Simulation summary

crystal	symmetry	system	theory	remark	result	experiment
RuMo4Ni	P3m1	P = 2.5 GPa	DFT (PBEsol)	-	volume 14.3 A^3/atom	-
CoSnO3	R-3	[0001] axis strained uniaxially by -2%	DFT-LDA	-	average DOS within approximately ±0.2 eV of the Fermi level 0.896 states/eV per atom; spin polarization P close to the Fermi level -99.72 %; largest atomic spin magnetic moment 2.543 μB	-
Fe4Co4PtNi	Amm2	P = 15 GPa	DFT (PBEsol)	-	volume 10.5 A^3/atom	-
Co2Cu3Ni3	Pm	-	rVV10	-	total magnetic moment per atom 0.56 Bohr magnetons per atom	-
SiP2O7	P63/m	-1% isotropic strain within the (0001) plane	DFT (PBEsol)	-	volume 11.5 A^3/atom	unstrained SiP2O7 (P21/c): volume = 10.88 Å³/atom (diffraction)
Hf3Co2Ag3	P-62m	-	MS-B86bl	-	computed Eg 0.00 eV	-
HfFe2	Fd-3m	-	WC	-	total magnetic moment per atom 0.98 Bohr magnetons per atom	net moment = 1.12 μB/atom (at 4.2 K)
VCu3	P63/mmc	-	OFR2	not the ground state	volume 12.1 A^3/atom	-
Pd7Pb	Fm-3m	-	EAM (force field)	-	polycrystalline longitudinal sound velocity 3.748 km/s; transverse elastic wave velocity in the polycrystal 1.351 km/s; elastic Debye temperature θD 179.9 K	-
pyrochlore Y2V2O7	-	P = 4.5 GPa	MACE-MPA-0 (machine-learned potential)	-	volume 11.6 A^3/atom	-
Rb2K2AgAuAs2	Pm	-	r2SCAN meta-GGA	-	formation energy per atom -0.55 eV atom⁻¹	-
MgSn2Br6	C2/m	-	r2SCAN+rVV10	-	formation energy per atom -1.31 eV atom⁻¹	-
NiReS4	Cmmm	-	TPSS	-	average DOS within approximately ±0.2 eV of the Fermi level 0.698 states/eV per atom	-
C8H7BrO2Ru	P-1	P = 2 GPa	HSE06+D3(BJ)	-	computed Eg 3.80 eV	-
AuSnBi	R-3m	-	r2SCAN+D3(BJ)	doubtful	lattice constant c 26.47 angstrom	-
BaVO3	P21/m	on the lattice of SrVO3	DFT (PBEsol)	-	⟨dNN⟩ 1.900 angstrom; mean Ba-site bond distance (CN = 7) 2.607 angstrom	-